Computed values

Formula; Symmetry; System; Theory; Result; experimental value
lead niobium oxide (PbNbO3); Pm-3m; -; r²SCAN; "density 8.648 g/cm³; mean distance to the nearest neighbour 2.197 Å; lattice constant a 4.058 Å; mean distance from the Nb site to its 6 nearest neighbours 2.029 Å"; -
hafnium tin sulfide (HfSnS4); P2/m; (100) in-plane biaxial strain of +1.5%; HSE; calculated smallest direct gap 1.058 eV; -
antifluorite dipotassium hexachloroplatinate; -; -; PBE0@PBE; calculated band gap 3.88 eV; -
Sc5AlN6; P2/m; -; HSE03; calculated band gap 0.93 eV; -
TaC (tantalum(IV) carbide); P-6m2; constrained to the TaN lattice; GGA-PBEsol; elastic Debye temperature 509.3 K; unstrained TaC (Fm-3m): Debye temperature = 573 K (from elastic constants, per gram-atom of alloy)
cubic perovskite potassium cadmium trifluoride; -; -; GGA-PBE; volume 17.9 Å³/atom; KCdF3 (Pnma): volume = 16.13 Å³/atom (diffraction)
B1 potassium fluoride; -; -; PBEsol+D3(BJ); volume 17.8 Å³/atom; volume = 19.11 Å³/atom (diffraction)
Sb4Se3Te3; P-1; +1% biaxial strain in the (001) plane; HSEsol; calculated band gap 0.00 eV; unstrained Sb2Se1.5Te1.5 (alloy): optical gap = 0.09 eV (optical properties)